Crystal; Space group; Theory; Volume [Å³ per atom]; measured
Ca-Zn compound CaZn2; Imma; BEEF-vdW; 22.0; -
La2Hf2O7 pyrochlore; -; revTPSS; 14.2; -
Mg7Si4O14(OH)2; C2; HSE06+D3; 9.1; Mg7Si4O14(OH)2 (Pmma): volume 9.28 Å³/atom (diffraction)
alpha-Na3AlF6; -; revPBE; 13.0; volume 11.75 Å³/atom (diffraction)
orthorhombic perovskite ScAlO3; -; PBEsol, at 300 K with vibrations, on the crystal relaxed again in that; 9.4; volume 9.30 Å³/atom (283 K, diffraction)
thenardite (Na2SO4); -; DFT-PBE; 13.2; volume 12.67 Å³/atom (diffraction)
siderite (FeCO3); R-3c; DFT (LDA); 8.9; volume 9.76 Å³/atom (diffraction)
CsBi3Se5 (cesium bismuth selenide); Pnma; DFT-PBE; 34.3; volume 32.86 Å³/atom (293 K, diffraction)
matlockite-type SrClF; P4/nmm; DFT-HSE06; 20.0; volume 19.74 Å³/atom (diffraction)
FeB-type LaSi; Pnma; HSEsol; 25.1; volume 25.16 Å³/atom (diffraction)
AlTi4N3 MAX phase; -; AM05; 11.0; volume 11.33 Å³/atom (diffraction)
EuIrGe3; I4mm; B3LYP; 20.9; -